r2SCAN+rVV10 run on 4H-tin disulfide in No. 186 finished: mean atomic volume = 23.0 Å3/atom
DFT (LDA) run on Ba₂AlTaO₆ (barium aluminum tantalate) in No. 123 finished: mean atomic volume = 12.5 Å3/atom
r2SCAN+rVV10 run on WMo₆ in No. 69, +0.75% biaxial strain in the (001) plane finished: mean atomic volume = 15.8 Å3/atom
DFT-PBE run on TaNbO₅ in No. 71 finished: mean atomic volume = 14.1 Å3/atom
revPBE run on fcc platinum finished: mean atomic volume = 15.8 Å3/atom [experiment: volume 15.08 Å³/atom (diffraction)]
DFT-r2SCAN run on Cd₂ZnS₂Se in No. 156 finished: mean atomic volume = 24.4 Å3/atom
PBE+D3(BJ) run on MnC2O6 in P21/c, -2.4% biaxial strain in the (001) plane finished: mean atomic volume = 13.6 Å3/atom [experiment: unstrained MnC2O6 (C2/c): volume 14.68 Å³/atom (diffraction)]
DFT-r2SCAN run on SrAl₂SnO₆ in No. 123 finished: mean atomic volume = 10.2 Å3/atom